{"compound": "Be2Zn4Se2Te3S", "space_group": "Cm", "method": "HSE06 hybrid DFT", "density [g/cm^3]": 5.079, "mean distance to the closest neighbouring atom [Å]": 2.361, "cell length a [Å]": 20.93, "b-axis length [Å]": 4.038, "c lattice constant [Å]": 6.992, "β (conventional cell) [°]": 109.5}
{"compound": "cubic perovskite strontium ferrate(IV)", "system": "uniaxial strain ε = +3% along [001]", "method": "HSE06 hybrid DFT", "V/N [A^3/atom]": 11.4}
{"compound": "V2MoCr", "space_group": "F-43m", "system": "+3% biaxial strain in the (001) plane", "method": "r2SCAN meta-GGA", "calculated electronic band gap [eV]": 0.00}
{"compound": "NbZn6Sn", "space_group": "P4/mmm", "method": "HSEsol+SOC", "D(E) averaged from about 0.2 eV below to about 0.2 eV above E_F [states/eV per atom]": 0.321}
{"compound": "Ti2MoSi", "space_group": "P4_2/mmc", "method": "PET-OMAD-S (machine-learned potential)", "bulk elastic modulus [GPa]": 165}
{"compound": "dizirconium carbide (Zr2C)", "space_group": "P-3m1", "method": "HSE06 hybrid DFT", "V/N [A^3/atom]": 17.3}
{"compound": "ScZn3GaS6", "space_group": "R3m", "method": "r2SCAN+D3(BJ)", "V/N [A^3/atom]": 19.9}
{"compound": "Zr2SnN", "space_group": "P6_3/mmc", "method": "HSE12s", "D(E) averaged from about 0.2 eV below to about 0.2 eV above E_F [states/eV per atom]": 0.356}
{"compound": "Ti6Nb4CoPd", "space_group": "I4/mmm", "method": "HSE06 hybrid DFT", "D(E) averaged from about 0.4 eV below to about 0.4 eV above E_F [states/eV per atom]": 1.034}
{"compound": "hexagonal tungsten mononitride", "space_group": "P-6m2", "method": "HSE06 hybrid DFT", "D(E) averaged from about 0.4 eV below to about 0.4 eV above E_F [states/eV per atom]": 0.433}
{"compound": "CsRbK2ZnAs2", "space_group": "R3m", "method": "SCAN+rVV10", "remark": "doubtful: it includes the strain energy of another functional's geometry", "formation enthalpy [eV per atom]": -0.53}
{"compound": "In2O3", "space_group": "P63/mmc", "method": "r2SCAN+D3(BJ)", "V/N [A^3/atom]": 13.3, "measured": "In2O3 (R-3c): volume = 12.61 Å³/atom (diffraction)"}
{"compound": "Ti3GeN2", "space_group": "P6_3/mmc", "method": "HSE06 hybrid DFT", "calculated electronic band gap [eV]": 0.00}
{"compound": "PbGe5Si2", "space_group": "Pmm2", "method": "SCAN", "D(E) averaged from about 0.2 eV below to about 0.2 eV above E_F [states/eV per atom]": 0.021}
{"compound": "ThCr2Si2-type BaRh2As2", "space_group": "I4/mmm", "method": "rSCAN", "V/N [A^3/atom]": 21.4}
{"compound": "Cd5ZnTe4Se2", "space_group": "Cm", "method": "r2SCAN meta-GGA", "m_e* [m_0]": 0.10}